In the lab, CO2 (Pa-3) shows a volume of 14.82 Å³/atom (150 K, diffraction). When carbon dioxide (space group P4_2/mnm, #136) is calculated with DFT-PBE, the volume is 10.3 Å^3/atom.
In the lab, ZnS (P63mc) shows a shear modulus of 33.3 GPa (single crystal), a Young's modulus of 87.3 GPa (single crystal), a C11 of 131.2 GPa, a C12 of 66.3 GPa, a C13 of 50.9 GPa and a C33 of 140 GPa (single crystal, ultrasonic). When 2H-zinc(II) sulfide (from an initial WZ structure) is calculated with SevenNet-l3i5+D3(BJ) (machine-learned potential), the Voigt–Reuss–Hill shear modulus is 28.80 GPa, the aggregate Young's modulus Y (VRH) is 76.62 GPa, the c11 is 115.5 GPa, the c12 is 60.95 GPa, the c13 is 47.08 GPa and the c33 is 135.8 GPa.
We ran DFT (LDA) on KGe3P3 (space group Pmc21) (+2.4% biaxial strain in the (001) plane, other dimensions held) and found that its mean nearest-neighbour (NN) spacing is 2.474 Å, its shortest center-to-vertex distance in the Ge coordination polyhedron is 2.313 Å and its longest Ge bond length in the first coordination shell is 2.520 Å.
When HfZrTi2Se8 (space group Pm) is calculated with DFT-PBE, the heat of formation is -1.11 eV atom⁻¹.
We ran rev-vdW-DF2 on lead germanide (PbGe3) (space group R3m, #160) and found that its DOS within ~0.2 eV of EF is 0.170 states/eV per atom and its mean carrier speed at the Fermi energy is 6.186 10⁵ m/s.
When mercury zinc telluride (Hg3ZnTe4) (space group P-4m2, #115) (under biaxial strain of +2.4% in the (001) plane, other dimensions fixed) is calculated with DFT (LDA) (remark: without LO-TO splitting), the ω_max(Γ) is 166 1/cm.
When strontium gadolinium palladium phosphide (SrGd2Pd6P6) (space group Immm, #71) is calculated with PBE+U, the lattice parameter a is 4.169 Å, the lattice parameter b is 9.876 Å and the c-axis lattice parameter is 12.59 Å.
Experimentally, FeO (Fm-3m) has an ordered moment of 4.03 μB (for Fe, for the composition Fe₀.₉₉O, at 8 K, by neutron diffraction, on a powder). We ran hybrid DFT (HSE06) on zinc-blende iron monoxide (space group F-43m, #216) (remark: not the ground state) and found that its largest local magnetic moment (spin contribution) is 3.798 μ_B.
We ran DFT-PBE on Ga2SiO5 (space group Pnma, #62) and found that its me* is 0.34 m₀.
When Al3InSb4 (space group P-43m) is calculated with GW (G₀W₀@PBE), the theoretical smallest valence-to-conduction band gap at the same k-point is 1.362 eV.
We ran PBE+D3 on Ge3Si3N8 (space group R3, #146) (ε = -3.6% along [0001], all other strain components zero) and found that its theoretical smallest valence-to-conduction band gap at the same k-point is 3.385 eV.
When mercury beryllium telluride (HgBe5Te6) (space group Cm, #8) is calculated with PET-MAD-S 1.6 (machine-learned potential), the heat of formation is -0.41 eV atom⁻¹.
As measured, unstrained BaSe (Fm-3m) has a volume of 35.94 Å³/atom (diffraction). When rock-salt BaSe (space group Fm-3m) (+2.4% biaxial strain in the (001) plane) is calculated with DFT-PBE, the volume is 38.6 Å^3/atom.
We ran r²SCAN+D3(BJ) on magnesium tin oxide (MgSn5O6) (space group Cm, #8) (under 5 GPa pressure) and found that its volume is 15.3 Å^3/atom.
When ilmenite sodium metaantimonate is calculated with DFT-PBEsol (remark: doubtful), the orientationally averaged effective hole mass (harmonic average) is 4.402 m₀.
We ran DFT-PBE on iridium platinum silicide (IrPtSi2) (space group P2_1/m, #11) (biaxially strained by -2.4% in the (001) plane) and found that its longest Si bond length in the first coordination shell is 2.680 Å and its εzz (z normal to the (001) plane) is 2.120 %.
When In3GaP2As2 (space group P-4m2, #115) is calculated with PBE+D3, the volume is 26.1 Å^3/atom.
When an isolated sheet of tantalum disulphide (both in-plane lattice constants changed by +1%) is calculated with DFT-PBE, the mean nearest-neighbour (NN) spacing is 2.487 Å, the geometric thickness (center to center of the outermost atoms) is 3.034 Å, the shortest center-to-vertex distance in the Ta coordination polyhedron is 2.487 Å and the longest Ta bond length in the first coordination shell is 2.487 Å.
We ran rev-vdW-DF2 on Hf2TiSe4Te2 (space group P3m1) (+0.8% biaxial strain in the (0001) plane) and found that its E(ε) − E(0) is 0.961 meV/atom and its ⟨σ∥⟩ (tension positive) is 0.871 GPa.
We ran DFT-PBEsol on the In-Ga compound In3Ga (space group Cmmm, #65) (remark: without LO-TO splitting) and found that its ω_max(Γ) is 140 1/cm.
When indium aluminum nitride (InAlN2) (space group R3m, #160) (under 1.5 GPa pressure) is calculated with DFT-PBEsol (remark: doubtful), the static dielectric constant is 11.0.
We ran PET-OMat-S (machine-learned potential) on the Au-Pd-Sn compound Au3PdSn4 (space group P2/m, #10) (uniaxial [100] strain of +2%) and found that its volume is 23.2 Å^3/atom.
In experiments on unstrained FePt (P4/mmm), the net moment is 1.7 μB/atom. When L10 FePt (space group P4/mmm) (+1% biaxial strain in the (001) plane) is calculated with DFT-PBEsol, the total magnetic moment per atom is 1.63 μB per atom.
We ran DFT-PBEsol on Mn4Se3Te (space group Cm, #8) (in the unit cell of Zn4Se3Te) and found that its mean nearest-neighbour (NN) spacing is 2.466 Å and its ⟨dNN⟩ (Mn site, 4-fold coordination) is 2.495 Å.